Simulation summary

According to LDA, Cd2SeTe2Zn (space group Imm2) (shear strain of +6.75% between the [010] and [001] directions) has an electron effective mass of 0.06 m_e. According to PBE, Hf2S3O (space group P21) (-2.4% biaxial strain in the (100) plane, other dimensions held) has a mean distance to the nearest neighbour of 2.280 Å, a shortest distance from O to its first shell of neighbours of 2.084 Å and a longest distance from O to its first shell of neighbours of 2.102 Å. At the PBE+U level, BaFeO5Y2 (space group P4/mbm) shows a lattice constant a of 6.571 Å and a lattice constant c of 5.868 Å. According to PBE, As2Mn2Sr (space group P-3m1) (+1.6% (0001) biaxial strain) (remark: doubtful) has a density of states within about 0.2 eV of the Fermi level of 0.174 states/eV per atom. According to PBE, LiNRu (space group P63mc) has a shear modulus (Hill average) of 31.92 GPa, a Young's modulus (Hill average) of 86.61 GPa, an elastic constant C11 of 259.8 GPa, an elastic constant C12 of 194.6 GPa and an elastic constant C13 of 36.07 GPa. At the LDA level, Cr4ZrVC4 (space group C2/m) (remark: doubtful: it includes the strain energy of another functional's geometry) shows a formation energy of -0.15 eV/atom. According to r²SCAN+rVV10, O4TaTi (space group Cmmm) has a density of states within about 0.2 eV of the Fermi level of 0.424 states/eV per atom, a spin polarisation near the Fermi level of 73.32 % and a largest spin moment on one atom of 0.599 μB. According to PBEsol, Al2NiRu (space group P4/mmm) (+3% biaxial (001) strain at constant perpendicular cell length) has a density of states within about 0.2 eV of the Fermi level of 0.348 states/eV per atom, a mean Fermi velocity of 5.305 10⁵ m/s, an energy relative to the unstrained cell of 27.93 meV/atom and a mean in-plane stress, positive in tension of 11.49 GPa. According to PBEsol, a 2D sheet of S8SnTi2Zr (biaxial in-plane strain ε = +1%) has a mean distance to the nearest neighbour of 2.443 Å, a height between the outermost atoms of 3.213 Å, a shortest distance from Ti to its first shell of neighbours of 2.343 Å and a longest distance from Ti to its first shell of neighbours of 2.541 Å. At the r2SCAN level, rocksalt SSc (-1.5% (110) biaxial strain) (remark: without LO-TO splitting) shows a highest zone-center phonon of 346 cm-1. According to PBE, O8Ti3V (space group C2/m) (shear strain of +3.6% between the [010] and [100] directions) has a mean distance to the nearest neighbour of 1.936 Å, a shortest distance from V to its first shell of neighbours of 1.905 Å and a longest distance from V to its first shell of neighbours of 1.964 Å. At the GW (G0W0 from PBE) level, cubic O3W (under uniaxial strain of -3% in the [110] direction, other dimensions fixed) shows a calculated band gap of 1.04 eV. Experiment gives unstrained O3W (monoclinic, P21/c) a band gap of 2.61 eV (powder, UV-vis diffuse reflectance). According to PBEsol, CdSiCS (space group P3m1) (remark: doubtful) has a static dielectric constant of 13.5. According to LDA, AgAu2N (space group P4/mmm) has a volume of 18.4 Å³/atom. At the PET-OMat-S (machine-learned potential) level, I2Li4Se2Sr (space group P4/mmm) shows a bulk modulus of 22 GPa. According to PBE, CO2 (space group Fm-3m) has a density of states within about 0.2 eV of the Fermi level of 0.640 states/eV per atom and a mean Fermi velocity of 4.052 10⁵ m/s. According to r2SCAN, InO6ScZn3 (space group R3m) has a hole mass (harmonic mean over directions) of 1.281 m_e. At the PET-OMAD-S (machine-learned potential) level, NaLiS2 (space group P63/mmc) shows a lowest optical phonon at the zone centre (negative if imaginary) of -45.34 cm⁻¹. According to AM05, δ-MoN (space group P63mc) has a density of states within about 0.4 eV of the Fermi level of 0.401 states/eV per atom. According to r²SCAN+rVV10, a 2D sheet of GaTe (biaxial in-plane strain ε = +2%) has an ionization potential of 5.47 eV. According to PBEsol, NbO4Y (space group P2/c) (+2% biaxial (010) strain at constant perpendicular cell length) has a lowest optical phonon at the zone centre (negative if imaginary) of 133.1 cm⁻¹, a mean electronic relative permittivity of 4.947 and a long-wavelength refractive index (mean over directions) of 2.224. At the PBE level, fcc Au shows a density of states within about 0.2 eV of the Fermi level of 0.235 states/eV per atom and a mean Fermi velocity of 16.40 10⁵ m/s. According to PBE+D3(BJ), ordered InTe0.125S0.125Se0.75 (space group Cm) has an electron effective mass of 0.07 m_e. At the PET-OMat-S (machine-learned potential) level, simple cubic Se shows a volume of 22.8 Å³/atom. When Se (P21/c) is measured, the volume is 30.28 Å³/atom (diffraction).